| formula | symmetry | case | measured | theory | remark | result |
|---|---|---|---|---|---|---|
| lithium hafnium iridium germanide LiHfIrGe | F-43m | - | - | TASK | - | theoretical VBM–CBM gap 2.0 eV |
| lanthanum cobalt germanide LaCo2Ge2 | I4/mmm | - | - | r²SCAN | - | enthalpy of formation -0.5 eV per atom |
| BaIrPb intermetallic | P4/nmm | at 6 GPa | - | PBEsol+SOC | - | near-Fermi-level density of states (DOS, window half-width ≈ 0.2 eV) 0.731 states/eV per atom |
| NbCoNiCu | Pmmm | - | - | PBEsol+SOC | - | near-Fermi-level density of states (DOS, window half-width ≈ 0.2 eV) 1.260 states/eV per atom |
| Au3 P1 S1 Se3 | Cm | - | - | MN15 | doubtful | theoretical Eg^dir 3.081 eV |
| calcium chromium oxide Ca2CrO4 | I4/mmm | strained +3% in shear between [110] and [001] | - | PBEsol+DMFT | - | theoretical VBM–CBM gap 0.0 eV |
| nickel lead fluoride NiPbF6 | R-3 | - | - | HSE06 | - | net magnetic moment μ 0.2 Bohr magnetons per atom |
| strontium carbide SrC2 | P-1 | with the lattice vectors of CaC2 | - | WC | - | theoretical Eg^dir 1.708 eV |
| 1T-NbSe2 | P-3m1 | +1.2% uniaxial strain along [1-100] | - | optB88-vdW | - | near-Fermi-level density of states (DOS, window half-width ≈ 0.2 eV) 0.640 states/eV per atom; ⟨vF⟩ 4.271 10⁵ m/s |
| wurtzite ZnPo | - | (0001) in-plane biaxial strain of +3% | unstrained ZnPo (F-43m): volume 31.39 Å³/atom (diffraction) | r2SCAN0 | - | cell volume per atom 33 Å^3/atom |
| calcium indium bromide CaInBr3 | R3m | - | - | PBEsol | - | enthalpy of formation -1.6 eV per atom |
| Ir7Pd2 | P-62m | - | - | LDA | doubtful: it includes the strain energy of another functional's geometry | enthalpy of formation 0.2 eV per atom |
| Y2Ga3 intermetallic | Cmcm | - | - | rMS-RPBEl | doubtful: it includes the strain energy of another functional's geometry | enthalpy of formation -0.7 eV per atom |
| As2 In3 P1 | Cm | - | - | GFN1-xTB (tight binding) | - | energy relative to the Pm ordering with 44% unlike pairs 2.759 meV/atom |
| manganese zinc nitride Mn2Zn2N | P4/mmm | with the lattice vectors of Mn2Cu2N | - | PBEsol+SOC | - | net magnetic moment μ 1.0 Bohr magnetons per atom |
| hexagonal ZnTiO3 | - | (0001) in-plane biaxial strain of +2% | - | HSE06 | doubtful | orientationally averaged effective hole mass (harmonic average) 1.465 mₑ |